Q: What does r2SCAN give for ZnCaSi₂N₄ (I4̄)?
A: The volume is 11 Å³/atom.

Q: What does r2SCAN give for the (101) surface of RhCo2Ni2Al5 (P4/mmm) (5.6 Å film)?
A: The density of states within about 0.2 eV of the Fermi level is 0.392 states/eV per atom, the spin polarisation near the Fermi level is 0.94 % and the largest spin moment on one atom is 1.832 μB.

Q: What does r2SCAN give for the (11-20) surface of RbAlSbH (R3m) (8.7 Å film)?
A: The calculated band gap is 1.4 eV.

Task: estimate the HSE06 result for strontium titanate(100) surface (P2₁/m) (16.1 Å thick film).
Answer: ionization potential 6.5 eV
When SrTiO3 (cubic perovskite, Pm-3m) is measured, the ionisation energy is 7.5 eV ((001) face, photoelectron spectroscopy).

Q: What does TASK give for C substituting for N (site 4 of 6) in AlB2N3 (Pm) (1 in 36)?
A: The net spin moment of the cell is 0.996 μB and the largest spin moment on one atom is 0.380 μB.

Q: What does PBEsol give for CuPt₅Mg₄ (P4/mmm)?
A: The density of states within about 0.2 eV of the Fermi level is 0.269 states/eV per atom, the shear modulus (Hill average) is 60.01 GPa, the Young's modulus (Hill average) is 158.8 GPa, the elastic constant C11 is 244.8 GPa, the elastic constant C12 is 74.25 GPa and the elastic constant C13 is 136.3 GPa.

Q: What does PBEsol give for Sc₁₇HfGe₆N₆ (Amm2)?
A: The density of states within about 0.4 eV of the Fermi level is 0.672 states/eV per atom.

Q: What does r2SCAN give for the (001) surface of La4RhIn (C2/c) (8.4 Å film)?
A: The mean distance to the nearest neighbour is 2.895 Å, the distance between the film's outermost nuclei is 7.657 Å and the shortest distance between two atoms is 2.686 Å.

Q: What does BLYP give for substitutional Pb on the In site (site 2 of 2) in In₃Y₉N₂ (P3̄m1) (sublattice concentration 1/6)?
A: The density of states within about 0.4 eV of the Fermi level is 0.738 states/eV per atom.

Task: estimate the PBEsol result for ordered In₀.₅Ga₀.₅As(112̄0) surface (R3̄m) (3.9 Å thick film) (remark: doubtful).
Answer: work function 4.7 eV

Task: estimate the WC result for Cs3SbTe3 (R3m).
Answer: electron effective mass 0.49 m_e

Q: What does SOGGA give for Rh₉La₃B₂Ge (P3̄m1)?
A: The formation energy is -0.6 eV/atom.